HSE06 gives AgInSe2 (silver indium selenide) (No. 84) (under uniaxial strain of +1% in the [100] direction) a cell volume per atom of 38.7 Å³ per atom. In experiments on unstrained AgInSe2 (I-42d), the volume is 27.27 Å³/atom (diffraction).
EAM (force field) gives TaWNiAl (F-43m) an arithmetic mean of the Voigt and Reuss shear moduli of 31.08 GPa, a Hill Young's modulus EH of 86.98 GPa, a second-order elastic constant C11 of 159.0 GPa, a second-order elastic constant C12 of 136.5 GPa, a second-order elastic constant C44 of 59.48 GPa and a Poisson's ratio (Voigt–Reuss–Hill average) of 0.399.
HSE06+D3 predicts that Ca2Al2S5 (P-3m1) has a density ρ of 2.415 g cm⁻³, an average nearest-neighbor distance of 2.398 Å, an a-axis length of 3.825 Å, a unit-cell parameter c of 15.97 Å and a mean distance between the S site and its first-shell neighbors of 2.520 Å.
PBEsol predicts that AlCr4Mn (No. 216) (at the lattice parameters of WCr4Al) has a net magnetic moment μ of 0.23 μB per atom.
MS-B86bl predicts that ZnCuSrAs2 (No. 119) (remark: doubtful: it includes the strain energy of another functional's geometry) has a heat of formation of -0.54 eV/atom.
r2SCAN predicts that CuNi2Ti3 (No. 164) has an a-axis length of 4.208 Å, a unit-cell parameter c of 5.369 Å, a density ρ of 6.546 g cm⁻³ and an average nearest-neighbor distance of 2.535 Å.
PET-MAD-S 1.6 (machine-learned potential) predicts that Cu2PtAg (No. 13) (+2% (001) biaxial strain) has a cell volume per atom of 14.5 Å³ per atom.
r2SCAN gives ordered Sn1.5Si1.5Pb (No. 156) (3 GPa) a change in cell volume of -5.244 %.
r2SCAN+rVV10 gives Cu3MnTi4 (No. 123) (remark: doubtful: it includes the strain energy of another functional's geometry) a heat of formation of -0.13 eV/atom.
r2SCAN+rVV10 gives CrS (P63/mmc) (remark: not the ground state) a net magnetic moment μ of 1.98 μB per atom.
LDA predicts that LaCsSTe (No. 160) (remark: doubtful: it includes the strain energy of another functional's geometry) has a heat of formation of -1.70 eV/atom.
PBEsol gives Cu3Mo4O12 (No. 204) a N(E) within ~0.4 eV of EF of 0.317 states/eV per atom.
r2SCAN-L predicts that TaAu3Te4 (No. 111) (+1% (001) biaxial strain) has a N(E) within ~0.2 eV of EF of 0.086 states/eV per atom.
r2SCAN predicts that In9AgNi5 (No. 157) (-1% (0001) biaxial strain) has an a-axis length of 7.593 Å, a unit-cell parameter c of 5.419 Å, a density ρ of 8.805 g cm⁻³, an average nearest-neighbor distance of 2.645 Å, a minimum first-shell distance around In of 2.589 Å and a distance from indium to the furthest atom in its first coordination sphere of 3.316 Å.
HSE06 predicts that TiSnBa2O6 (No. 225) (under uniaxial strain of -3% in the [110] direction) has a density ρ of 6.819 g cm⁻³, an average nearest-neighbor distance of 2.135 Å, a minimum first-shell distance around Sn of 2.051 Å, a distance from tin to the furthest atom in its first coordination sphere of 2.091 Å and an avg. transverse strain εT of 0.787 %.
HSE06 gives AlMn4W (No. 216) (remark: doubtful) a cell volume per atom of 16.1 Å³ per atom.